tantalum disulphide (R-3m) was studied in PBE+D3(BJ), where its E_f equals -1.16 eV per atom. Experiment gives TaS2 (P63/mmc) a formation enthalpy of -354 kJ/mol (powder, Kubaschewski's thermochemical tables). Within r2SCAN, hafnium on the zirconium site (site 1 of 2) in ZrSiC2 (P3m1) (1 out of 8) is found to have a cell length a of 3.332 Å, a c-axis lattice parameter of 11.08 Å, an average bond length at the dopant site (4 nearest neighbors) of 2.129 Å and a change in average atomic volume of -0.247 %.